Calculations on cubic perovskite strontium titanate with revTPSS yield a bulk modulus B of 180 GPa. When it is measured, the bulk modulus is 176 GPa (298 K, isothermal).
With B3LYP, we obtain for Li2Mo2O5(SeO3)2 (Pmn21) (based on the r2SCAN crystal structure) a calculated min. direct gap of 4.10 eV.
With r2SCAN meta-GGA, we obtain for Li4GeS4 (Pnma) a cell volume per atom of 18.7 A^3/atom. Experiment gives it a volume of 18.59 Å³/atom (diffraction).
With BEEF-vdW, we obtain for Ag2GeS3 (Cmc21) a calculated band-gap energy of 0.53 eV. Measurements on it find an optical gap of 2.04 eV (extrapolated as for an indirect gap, at an unstated temperature, by diffuse reflectance, on a polycrystalline sample).
Calculations on LiEuPSe4 (Ama2) with AM05 yield a cell volume per atom of 24.8 A^3/atom.
Calculations on aluminum oxychloride (Pmmn) with r2SCAN+rVV10 yield a formation energy from the elements of -2.69 eV atom⁻¹. Experiment gives AlOCl (Pmmn) a formation enthalpy of -794.8 kJ/mol (powder, 298 K, solution calorimetry).
With HSE06 hybrid DFT, we obtain for InI (Cmcm) a formation energy from the elements of -0.53 eV atom⁻¹. In experiments on it, the formation enthalpy is -116.3 kJ/mol (298 K).
Calculations on Li2SO4·H2O (P21) (based on the r2SCAN crystal structure) with r2SCANh yield a calculated band-gap energy of 7.41 eV.
With vdW-DF3-opt2, we obtain for alpha-manganese sulfide a formation energy from the elements of -0.57 eV atom⁻¹. Experimentally, it has a formation enthalpy of -48.8 kcal/mol, or -1.06 eV/atom (green, I).
With vdW-DF3-opt2, we obtain for perovskite rubidium cobalt fluoride (remark: in its own antiferromagnetic order) a total magnetic moment per atom of 0.00 μB per atom.
With B3LYP, we obtain for GdFeO3-type YTiO3 a maximum phonon frequency at Γ with the non-analytical term correction of 683 cm-1.
With DFT (PBE), we obtain for hcp terbium a polycrystalline shear modulus G of 23.5 GPa, an E_iso of 58.6 GPa, an effective isotropic Poisson ratio of 0.246, an elastic stiffness c11 of 66.8 GPa, an elastic stiffness c12 of 19.5 GPa and an elastic stiffness c13 of 23.8 GPa. When it is measured, the shear modulus is 22.1 GPa (hcp), the Young's modulus is 57.47 GPa, the Poisson's ratio is 0.255 (alpha, hcp), the C11 is 69.2 GPa (hexagonal, single crystal, 298 K), the C12 is 24.32 GPa (single crystal, 295 K, ultrasonic pulse superposition) and the C13 is 21.79 GPa (α, close-packed hexagonal, single crystal, 300 K).